In experiments on undoped Cu2SiS3 (phase not stated), the band gap is 2.56 eV. With WC, we obtain for a substitutional Se impurity at the S site (Se_S) (next to 3 Cu and 1 Si) in monoclinic Cu2SiS3 (Cm) (1 of 18 replaced) a theoretical widest gap in the density of states around EF of 1.291 eV and a theoretical gap between the highest occupied and lowest unoccupied levels of 1.291 eV. Measurements on SnTiO3 (R-3) find a band gap of 1.82 eV (powder, diffuse reflectance). Calculations on tetragonal perovskite SnTiO3 (P4mm) with DD-PBE0 yield a theoretical widest gap in the density of states around EF of 2.199 eV and a theoretical gap between the highest occupied and lowest unoccupied levels of 2.199 eV. Experiment gives undoped GaSe (R3m) a band gap of 2.0 eV. Calculations on Li substituting for Se (site 2 of 2) in γ-GaSe (R3m) (1 in 14) with r2SCAN+D3(BJ) yield a theoretical widest gap in the density of states around EF of 0.522 eV and a theoretical gap between the highest occupied and lowest unoccupied levels of 0.000 eV. With DFT (r2SCAN), we obtain for rhombohedral IrSr4O6 (R-3c) a theoretical widest gap in the density of states around EF of 2.489 eV and a theoretical gap between the highest occupied and lowest unoccupied levels of 0.000 eV. Calculations on Ag2CdSiSe2Te2 (C2) with BEEF-vdW yield a theoretical widest gap in the density of states around EF of 0.297 eV and a theoretical gap between the highest occupied and lowest unoccupied levels of 0.297 eV. With DFT (r2SCAN), we obtain for a substitutional Si impurity at the As site (Si_As) in rhombohedral ScAsO3 (R3m) (1 of 7 replaced) a theoretical widest gap in the density of states around EF of 2.390 eV and a theoretical gap between the highest occupied and lowest unoccupied levels of 2.390 eV. Calculations on orthorhombic ordered K2CuAs0.5Sb0.5 (Amm2) with M06-HF yield a theoretical widest gap in the density of states around EF of 5.786 eV and a theoretical gap between the highest occupied and lowest unoccupied levels of 5.786 eV. With MS0, we obtain for a substitutional In impurity at the Zr site (In_Zr) in K2NiF4-type ZrBa2O4 (1 of 5 replaced) a theoretical widest gap in the density of states around EF of 4.006 eV and a theoretical gap between the highest occupied and lowest unoccupied levels of 0.000 eV.